PBEsol run on PbCdSTe in Pmm2 finished: volume = 26.6 Å^3/atom
PBEsol run on L10 FeNi in P4/mmm, -2% biaxial strain in the (001) plane finished: volume = 10.6 Å^3/atom [measured: unstrained FeNi (P4/mmm): volume = 11.49 Å³/atom (diffraction)]